Calculated properties

HSE06 hybrid DFT run on PtTiSi in Pnma, (010) surface plane, 3.8 Å film finished: calculated direct gap Eg,dir = 0.224 eV
HSE06 hybrid DFT run on α-cristobalite silicon(IV) oxide in P4₁2₁2, (001) surface plane, 8.9 Å film finished: calculated direct gap Eg,dir = 5.348 eV; vs measured: bulk SiO2 (P42/mnm): optical gap 8.75 eV (single crystal, 290 K, optical absorption threshold)
DFT (PBE) run on ordered CdS₀.₈Se₀.₂ in Imm2, (100) surface plane, 4.2 Å film finished: calculated direct gap Eg,dir = 2.261 eV
HSEsol run on CdZn₂Mg₃O₆ in P31m, (101̄0) surface plane, 10.0 Å film finished: calculated direct gap Eg,dir = 3.297 eV
GLLB-SC run on RbC₂N₃, slab cut parallel to the (100) plane, about 9 Å thick, with As for the outermost N finished: calculated direct gap Eg,dir = 3.771 eV
PBE+D3 run on diarsenic tritelluride (As₂Te₃) in C2/m, atomically thin sheet, 3 layers finished: calculated direct gap Eg,dir = 0.538 eV; vs measured: bulk As2Te3 (monoclinic, C2/m): band gap 1.0 eV (0 K)
PBE0@PBE run on Mg₂SO in P4/mmm finished: calculated direct gap Eg,dir = 5.119 eV
HSE06@PBE run on brucite (H₂MgO₂) finished: calculated direct gap Eg,dir = 6.404 eV
DFT (PBE) run on ordered GeS₀.₅Se₀.₂₅Te₀.₂₅ in Pm, atomically thin sheet, 2 layers finished: calculated direct gap Eg,dir = 0.481 eV
HSE06 hybrid DFT run on GeMg2Se3 in P-3m1, (11-20) surface, 7.9 Å film finished: calculated direct gap Eg,dir = 1.910 eV
DFT-LDA run on AlScYN₃ in P3m1, (112̄0) surface plane, 9.5 Å film finished: calculated direct gap Eg,dir = 1.246 eV
HSE06 hybrid DFT run on AlBAs2 in R3m, (11-20) surface, 7.4 Å film finished: calculated direct gap Eg,dir = 1.715 eV
r2SCAN meta-GGA run on chalcopyrite cadmium germanium diphosphide, (110) surface plane, 8.1 Å film finished: calculated direct gap Eg,dir = 1.205 eV; vs measured: CdGeP2 (chalcopyrite, I-42d): band gap 1.72 eV (300 K, direct, undoped)
HSE06 hybrid DFT run on laurionite-type HPbOBr, (100) surface plane, 7.3 Å film finished: calculated direct gap Eg,dir = 4.230 eV
DFT (PBE) run on B3Al2As5 in C2, (100) surface, 8.2 Å film finished: calculated direct gap Eg,dir = 0.794 eV
HSE06 hybrid DFT run on ordered Cd₀.₅Hg₀.₅Se₀.₅Te₀.₅ in R3m, (112̄0) surface plane, 6.7 Å film finished: calculated direct gap Eg,dir = 1.682 eV
HSE06@PBE run on Na4SSe in P4/mmm finished: calculated direct gap Eg,dir = 3.158 eV
DFT (PBE) run on gallium monophosphide (GaP) finished: calculated direct gap Eg,dir = 1.592 eV; vs measured: smallest direct gap 2.9 eV (300 K)
HSE06 hybrid DFT run on Sn₃SSe₂ in P3̄m1, (101̄0) surface plane, 7.2 Å film finished: calculated direct gap Eg,dir = 1.267 eV
HSE06@PBE run on zirconium(IV) oxide (ZrO₂) in P4₂/nmc, (100) surface plane, 5.3 Å film finished: calculated direct gap Eg,dir = 4.317 eV; vs measured: ZrO2 (tetragonal, P42/nmc): smallest direct gap 5.87 eV (film, nanostructure, 5 nm layers in Al2O3 nanolaminate, Al2O3 absorption subtracted, optical transmission and reflection)
HSEsol run on Hg2SSe in P3m1, (11-20) surface, 6.4 Å film finished: calculated direct gap Eg,dir = 2.024 eV
HSE06@PBE run on CdF2, (111) film, about 10 Å thick, with Cl for the outermost F finished: calculated direct gap Eg,dir = 4.135 eV
r2SCAN meta-GGA run on ordered Si₀.₅Ge₀.₅ in C2/c, (001) surface plane, 13.9 Å film, hydrogen-capped finished: calculated direct gap Eg,dir = 1.190 eV
DFT (PBEsol) run on NaZnAs in P4/nmm, (100) surface, 8.2 Å film finished: calculated direct gap Eg,dir = 0.293 eV
r²SCAN+D4 run on Li4CaMgSi2 in R3m, (11-20) surface, 9.0 Å film finished: calculated direct gap Eg,dir = 0.429 eV
PBE+D3(BJ) run on 3R-moly disulfide in R3m finished: calculated direct gap Eg,dir = 1.786 eV
HSE06@PBE run on akimotoite (MgSiO3) in R-3, (0001) surface, 9.1 Å film finished: calculated direct gap Eg,dir = 5.513 eV; vs measured: bulk MgSiO3 (enstatite, Pbca): band gap 8.8 eV (300 K, normal-incidence specular reflectance)
HSE06 hybrid DFT run on GeBi2Se2Te2 in R3m finished: calculated direct gap Eg,dir = 0.876 eV
DFT (PBE) run on Al2PSb in Cm finished: calculated direct gap Eg,dir = 0.926 eV
DFT (PBEsol) run on wurtzite AlP in P63mc, (11-20) surface, 11.6 Å film finished: calculated direct gap Eg,dir = 1.728 eV; vs measured: bulk AlP (cubic, F-43m): smallest direct gap 3.6 eV (4.2 K, at Γ point)
HSEsol run on VTaO₅ in Pmn2₁, (100) surface plane, 7.5 Å film finished: calculated direct gap Eg,dir = 3.448 eV
SCAN run on Mg2Si in Fm-3m, (110) surface, 8.9 Å film finished: calculated direct gap Eg,dir = 0.858 eV; vs measured: bulk Mg2Si (Fm-3m): smallest direct gap 2.17 eV